DFT results

[r²SCAN with the coupling to phonons] ZrNbC2 (P4/nmm), spin-orbit: if heavy: Sommerfeld coefficient γ in r2SCAN, with any correction for spin-orbit coupling = 6.38 mJ/(mol K²)
[r2SCAN] Ca2Al3C4 (C2/m): net magnetic moment = 0.00 μB/atom
[r2SCAN] Sc3SeS2 (P-3m1): bulk modulus = 100 GPa
[r²SCAN's bands fitted to HSE06's (with spin-orbit coupling)] LiAg3Ni2O6 (C2/m), temperature: 600, bands: hse06, carriers: electrons, doping: 19: band gap of the bands used, in HSE06 with spin-orbit coupling = 1.19 eV
[r2SCAN] TiMo3N4 (Amm2): net magnetic moment = 0.00 μB/atom
[TASK] CuGaSiP2S (P31): computed excess of the least direct gap over the band gap in TASK = 0.28 eV
[HSE06] RbNbO3 (P4mm): computed band gap = 2.87 eV
[Boltzmann equation in r²SCAN+U] BaNi7Al4Ti2O18 (P-1), temperature: 300 (remark: without scattering by spins): mean lattice thermal conductivity in r2SCAN+U at 300 K = 4.11 W/(m K), lattice thermal conductivity in its worst direction at 300 K by the Boltzmann equation in r2SCAN+U = 3.71 W/(m K), ratio of the best direction's lattice thermal conductivity to the worst's at 300 K by the Boltzmann equation in r2SCAN+U = 1.21
[at 0 K, r²SCAN] AgNbO3 (R3c): largest clamped Pockels coefficient r = 34.49 pm/V, largest clamped n³r = 493.9 pm/V, largest clamped n³r over the permittivity along the field = 12.53 pm/V
[r²SCAN+rVV10] Cd6Sn5As12 (I-43m): net magnetic moment = 0.00 μB/atom
[PBEsol, with the gap widened to HSE06's] LiHoSe2 (R-3m), carriers: electrons (remark: 4f levels left out): electronic permittivity with the gap widened to HSE06's = 6.2, static permittivity with the gap widened to HSE06's = 20.3
[r2SCAN] YMnCo4(21-30) (P6_3mc): surface energy = 1.84 J/m2
[HSE06] InAlAs2 (Pna2_1): volume = 25.5 Å³/atom
[r2SCAN] NbW3(310) (Pm-3n): surface energy = 3.15 J/m2
[r²SCAN, static, by perturbation theory] NaSbP2S6 (P2_1): powder-averaged static d = 18.74 pm/V, largest static d for like polarisations = 39.44 pm/V
[r2SCAN] CaWO4 (I41/amd), (301) surface: surface energy = 0.52 J/m2
[HSE06] Gd2O3 (Ia-3): computed least direct gap = 5.18 eV; vs experiment: Gd2O3 (C2/m): optical gap = 5.1 eV (roughly, at an unstated temperature, by electron energy-loss spectroscopy, on a thinned polycrystal)
[r²SCAN+rVV10, from the Fermi surface] TaS3 (C2/m): mean plasma frequency = 2.04 eV
[a model fitted to full electron-phonon transport (PBEsol, on bands fitted to HSE06's, with spin-orbit coupling)] chalcopyrite MgSnSb2, carriers: electrons: best power factor with electrons, as a mean over directions, by a model fitted to full matrix elements = 27 μW/(cm K²)
[r2SCAN] TiPt5Cd2 (P4/mmm): formation energy = -0.65 eV/atom
[r2SCAN] Li4MgZr15N20 (P4/m): contrast of the reflectance between polarisations at 633 nm = 0 points, mean ε2 of the transitions between bands from 800 to 2500 nm = 2.7, mean absorption of a small sphere in water from 700 to 1350 nm = 31.8 μm² per μm³, mean absorption of a small sphere in water from 400 to 700 nm = 6.8 μm² per μm³
[r²SCAN+rVV10] K2CdZnP2 (Pmma), temperature: 300: lattice thermal conductivity in its best direction at 300 K by the Boltzmann equation in r2SCAN = 3.52 W/(m K), mean lattice thermal conductivity with one isotope of each element at 300 K by the Boltzmann equation in r2SCAN = 2.68 W/(m K), share of the heat-carrying phonons' scattering that is by four-phonon collisions at 300 K by the Boltzmann equation in r2SCAN = 18.9 %, free path beyond which half of the heat is carried at 300 K by the Boltzmann equation in r2SCAN = 19.0 nm, lattice thermal conductivity along a at 300 K by the Boltzmann equation in r2SCAN = 1.22 W/(m K), lattice thermal conductivity along b at 300 K by the Boltzmann equation in r2SCAN = 3.52 W/(m K)
[the Hubbard-I limit (on PBEsol, with multiplets scaled as the lanthanides' are)] KUS2 (R-3m): f ion's valence in the Hubbard-I limit = 3, energy to bring an electron from the filled bands into the f shell, in the Hubbard-I limit = 5.4 eV
[HSE06] BaSnGeSbAs (R3m): formation energy = -0.46 eV/atom
[r²SCAN+U+rVV10] BeTiCl4 (Cmcm): computed band gap = 2.14 eV
[r2SCAN] GaAl3N4 (P-43m): bulk modulus = 207 GPa
[r2SCAN] TaNb2Mo3(10-10) (P-3m1): surface energy = 3.04 J/m2
[r2SCAN] Ca2PbS3 (Cmcm): electronic permittivity by r2SCAN = 7.13
[r²SCAN+rVV10] Li3Ti3VPt4In4 (R3m): density = 9.83 g/cm³, energy above competing phases = 48 meV/atom, cohesive energy = 4.64 eV/atom
[r²SCAN+U] Ra2SrMoO6 (R-3): formation energy = -2.79 eV/atom
[r2SCAN] Pb3Ta4O13 (R3m): density = 8.71 g/cm³, energy above competing phases = 13 meV/atom, cohesive energy = 6.46 eV/atom
[HSE06] Pt4Ge3SiTe4 (R3): computed band gap = 0.58 eV